Computed values

compound; space group; case; method; remark; result; lab value
Cd2Zn5S4Se3; R3m; -; PET-MAD-S 1.6 (machine-learned potential); -; formation energy -0.88 eV/atom; -
AuS2Cl; C222_1; -; PBEsol+D3; -; hole mass (harmonic mean over directions) 1.593 m_e; -
C12Cl8N4Se2; C2/m; -; HSE06+D3(BJ); doubtful: a missing or small moment may come from starting with too little spin, or none; computed smallest direct gap 0.520 eV; -
B2 PdIn; -; +3% equibiaxial strain in (111); PET-OMAD-S (machine-learned potential); -; volume 17.8 Å³/atom; -
VCu; P4/mmm; using the VRh cell parameters; LDA; -; "density of states within about 0.2 eV of the Fermi level 1.429 states/eV per atom; mean Fermi velocity 2.842 10⁵ m/s"; -
Hf3S5Te; P31m; -; SG4; doubtful: it includes the strain energy of another functional's geometry; formation energy -1.42 eV/atom; -
NbMo4PtAl2; Pm; -; r2SCAN; -; volume 15.5 Å³/atom; -
Zr3Pt3Ge2Si; P-62m; -; r2SCAN; -; "density 11.28 g/cm³; mean distance to the nearest neighbour 2.624 Å; lattice constant a 6.702 Å; lattice constant c 3.905 Å; mean distance from the Pt site to its 12 nearest neighbours 2.872 Å"; -
Pb2SiC; R3m; at 1.5 gigapascals; PBEsol; -; volume 20.7 Å³/atom; -
Hf2NbTe6; C2/m; -; r2SCAN+D3(BJ); -; formation energy -0.79 eV/atom; -
Hf3CdC; Cmcm; -; r2SCAN; -; "density 12.10 g/cm³; mean distance to the nearest neighbour 2.416 Å; lattice constant a 3.337 Å; lattice constant b 11.87 Å; lattice constant c 9.149 Å; mean distance from the Cd site to its 8 nearest neighbours 2.997 Å"; -
SmTeF; P4/nmm; -; SevenNet-l3i5 (machine-learned potential); -; bulk modulus 80 GPa; -
hcp Fe; P63/mmc; +3% uniaxial strain along [1-100]; r2SCAN; -; volume 10.0 Å³/atom; unstrained Fe (Im-3m): volume 11.77 Å³/atom (300 K, diffraction)
LuMn2Sn2; I4/mmm; -4.5% (100) biaxial strain, out-of-plane dimension fixed; MACE-MPA-0 (machine-learned potential); "not the ground state; doubtful"; "energy relative to the unstrained cell 47.25 meV/atom; mean in-plane stress, positive in tension -9.514 GPa"; -
In6PAs5; C222; +2% equibiaxial strain in (100); HSE06; -; computed smallest direct gap 0.280 eV; -
AgRu; R-3m; -; AM05; -; volume 14.8 Å³/atom; -
C2H8CdI2N4Se2; P2_1/c; -; HSE06+D3; -; computed smallest direct gap 4.123 eV; -
Ta2MoO8; Cmmm; -; r2SCAN; -; "density 6.411 g/cm³; mean distance to the nearest neighbour 1.921 Å; lattice constant a 3.804 Å; lattice constant b 20.74 Å; lattice constant c 3.847 Å; mean distance from the Ta site to its 5 nearest neighbours 1.943 Å"; -
Fe2Te3O12; P21/c; -; HISS; not the ground state; mean electron effective mass 1.30 m_e; -
FrLiHgTe2; I-4m2; -; PBEsol; -; "lowest optical phonon at the zone centre (negative if imaginary) 38.52 cm⁻¹; onset of strong absorption (10 per μm) 1.748 eV; reflectance at 589 nm 29.84 %; refractive index at 589 nm 3.179; extinction coefficient at 589 nm 0.814; refractive index at 193 nm 1.086"; -
CaYSeS; R3m; -; r2SCAN; -; "density of states within about 0.2 eV of the Fermi level 0.349 states/eV per atom; mean Fermi velocity 6.270 10⁵ m/s"; -
Ti2V3N5; P-6m2; -; mTASK; -; "density of states within about 0.2 eV of the Fermi level 0.067 states/eV per atom; spin polarisation near the Fermi level 29.12 %; largest spin moment on one atom 0.751 μB"; -
Co4Pt5In; P4/mmm; -; HSE06; doubtful: the cell isn't fully relaxed; formation energy -0.50 eV/atom; -
ordered AgZnAl0.5Ga0.5Se3; P1; -3% axial strain in the [010] direction; r2SCAN; -; "hole mass (harmonic mean over directions) 0.855 m_e; energy relative to the unstrained cell 4.204 meV/atom; uniaxial stress, positive in tension -1.806 GPa"; -